Simulation summary

monoclinic Ag2CO3 by DFT-HSE06 => calculated largest eigenvalue gap in the neighborhood of the Fermi level 2.053 eV, calculated ε(lowest unoccupied) − ε(highest occupied) 2.053 eV; vs experiment: optical gap = 2.36 eV (from a Tauc plot for an indirect gap, at an unstated temperature, by diffuse reflectance, on a powder)
CoNi2Cu (100) (I4/mmm, tetragonal), 7.0 Å thick film by DFT (LDA) => N(E) within ~0.2 eV of EF 1.409 states/eV per atom, spin polarization P close to the Fermi level -69.85 %, largest local magnetic moment (spin contribution) 1.740 μ_B
Rb4PtAs2 (11-20) (R-3m, rhombohedral), 11.6 Å thick film by MS-B86bl (remark: doubtful: it includes the strain energy of another functional's geometry) => surface formation energy 0.21 J/m2
NaAlPb2O6 (R3, rhombohedral), Pd_Na, 1 out of 4 by SCAN (remark: doubtful: it includes the strain energy of another functional's geometry) => substitutional energy 3.08 eV
Hf3Ti4N7 (R-3m, rhombohedral), H_N (site 4 of 4), 14.3% H doping by r2SCAN+D3(BJ) => N(E) within ~0.4 eV of EF 0.376 states/eV per atom
Ga3Al2N2P3 (I-4m2, tetragonal) by DFT-r2SCAN => calculated lowest direct band-gap energy E_dir 0.378 eV
LaTi2AlO6 (Pmc2_1, orthorhombic), neutral V_O (site 1 of 4), supercell of 40 atoms by DFT-HSE06 => N(E) within ~0.4 eV of EF 0.244 states/eV per atom
RuCoNi (100) (I4mm, tetragonal), 10.2 Å thick film by DFT-PBEsol (remark: doubtful) => net spin moment 0.63 μ_B/atom
GeSiN2O (010) (Cc, monoclinic), 8.5 Å thick film by MS1 => CBM depth below vacuum 3.83 eV
Y4ScAg5 (110) (P4/mmm, tetragonal), 7.4 Å thick film by HSE03 (remark: doubtful: it includes the strain energy of another functional's geometry) => surface formation energy 1.07 J/m2
LiCdPSe4 (I-4, tetragonal), neutral V_P, supercell of 35 atoms by DFT-HSE06 (remark: doubtful) => calculated largest eigenvalue gap in the neighborhood of the Fermi level 1.108 eV
SnSi5C6 (P-4m2, tetragonal), Ga_Sn, 1 out of 4 by r2SCAN+SOC => substitutional energy -0.82 eV
SrRhZnIn (R3m, rhombohedral), Au_Rh, 1 out of 8 by DFT-r2SCAN => N(E) within ~0.4 eV of EF 0.527 states/eV per atom
Tl2HSBr (100) (P2_1/m, monoclinic), 12.0 Å thick film by N12 (remark: doubtful: it includes the strain energy of another functional's geometry) => surface formation energy 0.02 J/m2
LaGa (C2/c, monoclinic) by DFT-r2SCAN => N(E) within ~0.4 eV of EF 0.880 states/eV per atom
ordered ZrPdCuGa0.5Al0.5 (P-4m2, tetragonal), neutral V_Cu, 32-atom supercell, referenced to the pure elements by PET-OMAD-S (machine-learned potential) => defect formation energy 0.34 eV